DFT results

Crystal, Space group, System, Functional, Remark, Result, measured
WMoSe3Te, P3m1, "Bi substituting for W, 1 in 4", rev-vdW-DF2, -, substitution energy 3.9 eV, -
(1 1 0) BeFeNiSi surface, "F4̄3m, cubic", 7.6 Å thin film, PBE, doubtful, work function 4.9 eV, -
PdNiSi, "P31m, trigonal", "neutral missing Si atom (V_Si) (next to 6 Ni and 3 Pd), relative to the pure elements, supercell of 27 atoms", r2SCAN, doubtful: it includes the strain energy of another functional's geometry, formation energy 3.7 eV, -
(101̄0) ordered Sn₀.₅Ge₀.₅ surface, "P6₃/mmc, hexagonal", 6.7 Å thin film, PET-MAD-S 1.6 (machine-learned potential), -, surface energy 0.5 J/m2, -
(1 1 0) Fe₂CoNi surface, "P4/mmm, tetragonal", 6.2 Å thin film, PBE, doubtful, spin polarisation near the Fermi level -59.17 %, -
W₂MoN₃, "P6̄m2, hexagonal", -, PBEsol, -, bulk modulus 388 GPa, -
CaAgP, "P6̄2m, hexagonal", "neutral missing P atom (V_P) (next to 6 Ag and 3 Ca), calculated in a cell of 27 atoms", PBE, -, computed gap between filled and empty levels 0.000 eV, -
(112̄0) ordered Ga₀.₂Al₀.₈As₀.₈Sb₀.₂ surface, "R3m, rhombohedral", 8.3 Å thin film, PBE, -, ionization energy 5.1 eV, -
WS₂, "P6₃/mmc, hexagonal", "neutral missing S atom (V_S), supercell of 24 atoms, under sulfur-rich conditions", LDA, doubtful: it includes the strain energy of another functional's geometry, formation energy 3.6 eV, -
(1 0 0) ThRu₂Ge₂ surface, "I4/mmm, tetragonal", 6.4 Å thin film, r2SCAN, -, mean distance to the nearest neighbour 2.559 Å; distance between the film's outermost nuclei 4.439 Å; shortest distance between two atoms 2.357 Å, -
(1 0 0) Pd₂Ni₅ surface, "C2/m, monoclinic", 4.0 Å thin film, PBEsol, -, mean distance to the nearest neighbour 2.397 Å; distance between the film's outermost nuclei 2.815 Å; shortest distance between two atoms 2.346 Å, -
GeC, "P6₃/mmc, hexagonal", "sheet, 1L", HSE06, -, ionization energy 5.3 eV, -
In2SeS, P63mc, "sheet, 3 layers", r²SCAN+D3(BJ), doubtful, electron affinity 4.8 eV, -
Co4HfZrSi4, Cmmm, -, PBEsol, -, lattice constant a 5.238 Å; lattice constant b 9.580 Å; lattice constant c 5.238 Å; density 7.806 g/cm³; mean distance to the nearest neighbour 2.352 Å; mean distance from Si to its 5 nearest neighbours 2.245 Å, -
(0 0 1) C54 TiSi₂ surface, -, 8.5 Å thin film, PBE, doubtful: it includes the strain energy of another functional's geometry, surface energy 1.9 J/m2, -
ordered Cs₂PbSn₀.₅Ge₀.₅I₆, "Pm, monoclinic", -, SevenNet-0 (machine-learned potential), -, highest zone-centre vibration of the computed cell 132.9 cm⁻¹; energy of mixing from Cs2PbSnI6 and Cs2PbGeI6 in the Pmc21 structure 0.603 meV/atom, -
NbWCr2N2, P4/nmm, "(100) surface, 4.5 Å film", SevenNet-l3i5 (machine-learned potential), -, surface energy 2.5 J/m2, -
Li₂CO₃, "C2/m, monoclinic", -, PBEsol, -, computed band gap 4.5 eV, "Li2CO3 (C2/c): optical gap 7.5 eV (roughly, between 7.1 and 7.6 eV by the onset's assumed shape, at 295 K, by reflection electron energy loss spectroscopy)"
(1 1 1) L12-ordered Fe₃Pt surface, -, 8.5 Å thin film, PBEsol, -, work function 5.0 eV, -
Nb₄C₂PS, "P6̄m2, hexagonal", "neutral missing S atom (V_S), referenced to the elemental phases, 32 atoms per supercell, biaxial ε∥ = +2.4% in (0001)", r2SCAN, doubtful: it includes the strain energy of another functional's geometry, formation energy 2.7 eV, -
SnGe2SeTe2, P3m1, "(11-20) surface, 4.2 Å film", HSE06, -, computed band gap 1.3 eV, -
pyrite-type PtSb₂, "Pa3̄, cubic", "neutral Pt-on-Sb antisite defect (Pt_Sb), supercell of 24 atoms, under antimony-rich conditions", PBEsol, -, formation energy 3.4 eV, -
PtTe, R-3m, "(11-20) surface, 4.0 Å film", WC, -, density of states within about 0.2 eV of the Fermi level 0.703 states/eV per atom, -
3R-MoS2, R3m, "sheet, 1 layer", rev-vdW-DF2, -, ionization energy 6.1 eV, "MoS2 (2H monolayer, P63/mmc): ionisation energy 6.02 eV (monolayer, UPS)"